Calculated properties

PrPt$_6$B$_2$ (P6/mmm)
functional: r2SCAN+rVV10
average volume per atom: 16.6 Å^3/atom

Ni$_2$PtSi (I4/mcm)
functional: GGA-PBE
magnetic moment per atom: 0.00 μB/atom

Li$_2$CuGe (F$\bar{4}$3m)
functional: anisotropic Eliashberg theory in PBEsol
T$_c$ obtained by solving the anisotropic Eliashberg equations: 0.0 K

defect chalcopyrite cadmium indium selenide (I$\bar{4}$)
functional: perturbation theory for the dielectric response (r2SCAN)
electronic dielectric constant used for the polaron calculation: 6.72

NaSbTe2 (R-3m)
functional: r2SCAN+rVV10
remark: without LO-TO splitting
maximum zone-center phonon frequency (no LO-TO splitting): 168 cm-1

tribasic sodium phosphate (Pnma)
functional: r²SCAN
electronic part of the relative permittivity (ε$_{el}$): 2.16

KAgSe (P4/nmm)
functional: HSE
calculated E$_{gap}$: 1.37 eV

Sb$_2$TeSe$_2$ (R3m)
functional: optB86b-vdW
ρ$_{calc}$: 6.11 g/cm^3
E$_{compound}$ − E$_{competing}$ phases: -4 meV per atom

niobium dioxyfluoride (Cc)
functional: HSE
calculated direct band gap: 4.11 eV
measured: NbO2F (alloy, Pm-3m): band gap 3.29 eV (UV-vis diffuse reflectance)

LiRhGa2 (Fm-3m)
functional: r²SCAN
ρ$_{calc}$: 7.64 g/cm^3
E$_{compound}$ − E$_{competing}$ phases: -9 meV per atom
energy of cohesion: 3.75 eV/atom
density of states at the Fermi level: 0.34 per eV per atom

LiSrP (P$\bar{6}$m2)
functional: r²SCAN
magnetic moment per atom: 0.00 μB/atom

Ga$_4$Te$_7$Cl$_2$ (P2/m)
functional: r2SCAN+rVV10
conduction-band density of states effective mass: 0.78 m_e
smallest principal value of the conduction-band effective mass tensor: 0.12 m_e
electron effective mass in the heaviest direction: 7.77 m_e
vertical energy gap from the conduction band edge to the next band up: 0.47 eV
hole DOS mass: 2.13 m_e
hole effective mass in the lightest direction: 0.25 m_e

LaPd$_3$Al$_2$ (P6/mmm)
functional: r²SCAN
ρ$_{calc}$: 7.75 g/cm^3
E$_{compound}$ − E$_{competing}$ phases: 15 meV per atom
energy of cohesion: 4.80 eV/atom
density of states at the Fermi level: 0.50 per eV per atom

CsV$_3$O$_6$(SeO$_3$)(TeO$_3$) (P6$_3$)
functional: PBEsol, for one domain at 0 K
magnitude of the longitudinal piezoelectric coefficient d$_{33}$ along c: 7.7 pC/N

LaTiNbO$_6$ (P3)
functional: r²SCAN
magnetic moment per atom: 0.00 μB/atom

Ti$_3$Nb$_3$HgIn (R3)
functional: GGA-PBEsol
ρ$_{calc}$: 8.71 g/cm^3
density of states at the Fermi level: 1.51 per eV per atom